Formula, Symmetry, System, Theory, Remark, Result, measured
L21 DyAu2In, -, "Lu_Dy, substitution level 1/8", GGA-PBEsol, -, largest spin moment on one atom 4.702 μB, -
Ag3SiTe4, Pmn21, "neutral V_Ag (site 1 of 2), 32-atom cell, chemical potentials of the pure elements", GGA-PBEsol, -, defect formation energy 0.70 eV, -
BaZnAlSi2, I-4m2, "Co substituting for Si, 10% Co", LDA, -, density of states within about 0.4 eV of the Fermi level 0.347 states/eV per atom, -
Be2Zn3SSe4, I-4m2, -, r2SCAN+rVV10, -, hole mass (harmonic mean over directions) 0.386 m_e, -
Al3NP2, P-4m2, "Si_P (site 3 of 3), substitution level 1/16", HSE, -, theoretical gap between filled and empty levels 0.000 eV; largest spin moment on one atom 0.219 μB, -
Pt5GaAs, P4/mmm, "neutral Ga_As, 28-site supercell", r²SCAN, -, density of states within about 0.4 eV of the Fermi level 0.346 states/eV per atom, -
Ti2MoCu, P4/mmm, "Mg_Ti, substitution level 1/16", r²SCAN, -, density of states within about 0.4 eV of the Fermi level 0.908 states/eV per atom, -
PtAu4, I4/m, "(101) surface, 3.4 Å film", r²SCAN, -, surface energy 1.24 J/m², -
CsCrVCl6, P312, "neutral Li_i, 27-site supercell", GGA-PBEsol, -, net spin moment of the cell 19 μB; largest spin moment on one atom 3.212 μB, -
Cs2CuBrCl6, I4/mmm, -, SG4, doubtful, mean electronic relative permittivity 7.557; long-wavelength refractive index (mean over directions) 2.749, -
BaSrNiMoO6, F-43m, -, AM05, -, largest spin moment on one atom 1.561 μB, -
CaCu2Si (10-10), P63/mmc, 3.5 Å thick film, r2SCAN+rVV10, -, work function 3.24 eV, -
Tl2WBr6 (101), I4/m, 17.6 Å thick film, r²SCAN, -, theoretical band gap 0.00 eV, -
barium pentatitanate (BaTi5O11), P21/c, "neutral V_Ba, 68-site supercell", MS1, -, largest spin moment on one atom 0.667 μB, -
Fe5Al8, I-43m, -, PBEsol+DMFT, -, largest lasting moment of a d shell in the paramagnet 1.294 μB; largest instantaneous moment of a d shell 2.047 μB, -
PdAsS, P213, -, MACE-MPA-0 (machine-learned potential), -, volume 18.0 Å³ per atom, volume 17.56 Å³/atom (diffraction)
HfPt2Se3Te3, Cm, "2D sheet, number of layers: 2", rVV10, -, ionization potential 4.79 eV, -
TaNbW2Co12, P3m1, -, r2SCAN+rVV10, -, density of states within about 0.4 eV of the Fermi level 0.813 states/eV per atom, -
Ti2NbIn, Fm-3m, "Pb_In, substitution level 1/8", PET-OMat-S (machine-learned potential), -, substitution energy 0.34 eV, -
MgRh3In2 (10-10), P-3m1, 7.7 Å thick film, HSE, doubtful, work function 4.26 eV, -
TiO2-II, Pbcn, -, HSE, -, theoretical widest gap near the Fermi level 4.238 eV; theoretical gap between filled and empty levels 4.238 eV, "TiO2 (Pbcn): optical gap 3.18 eV (nanostructure, roughly, taken as an indirect gap, at an unstated temperature, by EELS and diffuse reflectance, on a nanocrystalline powder)"
Ru5Co3, P3m1, "(11-20) surface, 4.0 Å film", r²SCAN, doubtful, work function 4.33 eV, -
MgAgAs-type ErPtSb, -, "neutral V_Sb, 24-site supercell", GGA-PBEsol, -, mean outward shift of the defect site's first shell of neighbours 0.136 Å; largest shift of a host atom 0.136 Å, -
PuIn, P4/mmm, "(101) surface, 10.5 Å film", GGA-PBEsol, -, surface energy 1.00 J/m², -
LaYAu2Ge2, Imm2, -, BEEF-vdW, -, density of states within about 0.4 eV of the Fermi level 0.494 states/eV per atom, -
Mg2NiCu (110), Fm-3m, 4.3 Å thick film, r2SCAN+rVV10, doubtful: it includes the strain energy of another functional's geometry, surface energy 1.22 J/m², -
CaCu2Al, R-3m, "neutral Cu_i, 32-site supercell", r²SCAN, -, largest shift of a host atom 0.516 Å, -
In6N3PAs2, P3m1, "Mg_In (site 1 of 6), substitution level 1/18", PET-OMat-S (machine-learned potential), -, substitution energy -0.49 eV, -
CrCuAl, P4/nmm, "Zn_Al, substitution level 1/8", HSE, -, density of states within about 0.4 eV of the Fermi level 0.226 states/eV per atom, -
ordered CsBr0.6I0.4, C2/m, "Se_I, substitution level 1/6", optB86b-vdW, -, net spin moment of the cell 0.999 μB; largest spin moment on one atom 0.493 μB, -
Ga5P2AsSb2, Imm2, -, GGA-PBEsol, -, shear modulus (Hill average) 39.76 GPa; Young's modulus (Hill average) 99.28 GPa; Poisson's ratio (Hill average) 0.248; Vickers hardness (empirical estimate) 6.004 GPa; longitudinal speed of sound in a polycrystal 4.830 km/s, -
CoPdSb2 (10-10), P-3m1, 10.3 Å thick film, PET-OMat-S (machine-learned potential), -, surface energy 0.76 J/m², -